Computed values

Formula	Symmetry	System	Method	Remark	Result	experimental value
CaIr3B	Pm-3m	-	optPBE-vdW	without LO-TO splitting	top zone-centre optical mode 556 cm⁻¹	-
HfPt2Au	I4/mmm	(001) in-plane biaxial strain of +1%	PET-MAD-S 1.6 (machine-learned potential)	without LO-TO splitting	top zone-centre optical mode 144 cm⁻¹	-
TiV2TaC4	Pmm2	-	DFT-PBEsol	-	calculated bandgap 0.00 eV	-
L10 MnPd	P4/mmm	-	HISS	-	volume 15.7 Å^3/atom	volume 14.84 Å³/atom (diffraction)
AlSbO4	Cmmm	with the lattice vectors of AlAsO4	DFT-PBEsol	-	calculated minimum direct band gap 3.209 eV	-
PdO2	R-3m	-	MACE-MPA-0+D3(BJ) (machine-learned potential)	without LO-TO splitting	top zone-centre optical mode 510 cm⁻¹	-
Hf4SnS6Se4	P3m1	-	r²SCAN+D3(BJ)	-	volume 23.7 Å^3/atom	-
MoSiGe	P3212	P = 9 GPa	DFT-HSE06	without LO-TO splitting	top zone-centre optical mode 390 cm⁻¹	-
LaZnSi	P-6m2	+1% biaxial strain in the (0001) plane	DFT (LDA)	without LO-TO splitting	top zone-centre optical mode 317 cm⁻¹	-
BaPb2Te3	P-3m1	with the lattice vectors of BaSn2Te3	DD-RSH-CAM	-	calculated bandgap 1.66 eV	-
InAl2As2Sb	Pm	with the lattice vectors of GaAl2As2Sb	PBEsol+SOC	-	calculated bandgap 0.28 eV	-
SrMgCu2Zn2	P-3m1	with the lattice vectors of SrMgAu2Zn2	OFR2	-	mean density of states in a window of roughly ±0.2 eV centred on E_F 0.433 states/eV per atom	-
BaLuO6Br	P312	with the lattice vectors of BaLuO6I	DFT-PBEsol	doubtful	average high-frequency dielectric constant 4.120; direction-averaged n(0) 2.030	-
In2Al2PAs3	P-4m2	(110) in-plane biaxial strain of +2%	DFT-PBEsol	-	energy difference ΔE with respect to the unstrained lattice 5.495 meV atom⁻¹; half-trace of the in-plane stress tensor (compression negative) 1.754 GPa	-
layered hexagonal MgMoN2	-	-	DFT-HSE06	-	calculated bandgap 1.22 eV	-
rock-salt SnSe	Fm-3m	-	DFT-PBEsol	doubtful; without LO-TO splitting	top zone-centre optical mode 38 cm⁻¹	-
LiGaSeS	I212121	(001) in-plane biaxial strain of +1.5%	DFT-r2SCAN	-	out-of-plane strain ε_⊥ for the (001) orientation -1.886 %	-
Zr2NbIr2	Immm	with the lattice vectors of Zr2NbCo2	DFT-PBEsol	-	frequency of the lowest Γ-point optical mode (negative values denote imaginary frequencies) 43.30 cm⁻¹	-
AgGa5Te8	P-42m	-	DFT-PBEsol	-	G_VRH 17.09 GPa; polycrystalline Young's modulus (Hill) 43.80 GPa; elastic stiffness constant C11 51.98 GPa; elastic stiffness constant C12 31.93 GPa; elastic stiffness constant C13 22.99 GPa	-
tetrataenite (NiFe)	-	under biaxial strain of +1.5% in the (110) plane, other dimensions fixed	DFT-r2SCAN	-	average nearest-neighbor distance 2.524 angstrom; minimum distance from Ni to its nearest neighbors 2.524 angstrom; longest center-to-vertex distance in the Ni coordination polyhedron 2.543 angstrom	-
HgSe	Cmc21	-	DFT-PBEsol	-	volume 28.9 Å^3/atom	HgSe (F-43m): volume 27.98 Å³/atom (diffraction)
NbCoNiSi2	F222	-	vdW-DF-C09	-	net magnetic moment μ 0.03 μ_B/atom	-
TeAsF	P3m1	-	PET-MAD-S 1.6+D3(BJ) (machine-learned potential)	doubtful: it relaxed to a cell whose proportions differ from the given one's by over 8%	frequency of the lowest Γ-point optical mode (negative values denote imaginary frequencies) 54.14 cm⁻¹	-
KAlS2	C2	-	DFT-PBEsol	doubtful	hole conductivity effective mass (directional harmonic mean) 2.401 m0	-